First-principles data

TaNi3 in Pmmn, -0.5% biaxial strain in the (001) plane; WC; density of states within about 0.2 eV of the Fermi level 0.614 states/eV per atom
niobium zirconium carbide Nb₄ZrC₄ in No. 87; PET-MAD-S 1.6 (machine-learned potential); shear modulus (Hill average) 132.9 GPa; Young's modulus (Hill average) 329.4 GPa; elastic constant C11 404.6 GPa; elastic constant C12 117.7 GPa; elastic constant C13 96.68 GPa; elastic constant C33 466.5 GPa
Zr-Ru-Co-Mg compound ZrRuCoMg in No. 216; MACE-MPA-0 (machine-learned potential); bulk modulus 132 GPa
Fe-Ni-Cu compound Fe₂Ni₃Cu in No. 123; PBEsol; lattice constant a 2.481 Å; lattice constant c 10.50 Å; density 9.022 g/cm³; mean distance to the nearest neighbour 2.465 Å; shortest distance from Ni to its first shell of neighbours 2.458 Å; longest distance from Ni to its first shell of neighbours 2.498 Å
tantalum molybdenum oxide Ta₂MoO₈ in No. 65; PBEsol; volume 13.8 Å³ per atom
samarium silver germanide SmAg₂Ge₂ in No. 139; PBEsol; net moment 1.14 μB per atom
lead magnesium selenide Pb₂MgSe₃ in No. 71, +3% biaxial strain in the (001) plane, other dimensions held; DD-r2SCANH; calculated band gap 1.39 eV
Zr-Ti-Pd compound ZrTi₂Pd₅ in No. 44; PET-OMAD-S (machine-learned potential); volume 15.8 Å³ per atom
ordered Mg₀.₂Hg₀.₄Zn₀.₄Te in No. 160; MS-PBEl; calculated band gap 0.28 eV
Mn-Ru-Co-Ga compound MnRuCoGa in No. 160; PBEsol (remark: doubtful); density of states within about 0.4 eV of the Fermi level 0.696 states/eV per atom; largest spin moment on one atom 2.818 μB
lead vanadium oxide PbVO₃ in No. 11, spins alternating (010) planes; r2SCAN; calculated smallest direct gap 1.171 eV
double perovskite WCuSr₂O₆; r2SCAN; energy of formation -2.50 eV per atom
Ba₂Si₃O₈ in No. 4; PBEsol+D3(BJ); volume 15.0 Å³ per atom [experiment: volume 15.67 Å³/atom (diffraction)]
La-Ni-Ag-In compound La₅Ni₂Ag₂In₂ in No. 55; PBE; net moment 0.00 μB per atom
Nb5Te4 in I4/m; LDA; density of states within about 0.2 eV of the Fermi level 0.625 states/eV per atom
lithium copper selenide LiCuSe in No. 194; PBEsol; hole mass (harmonic mean over directions) 0.152 m_e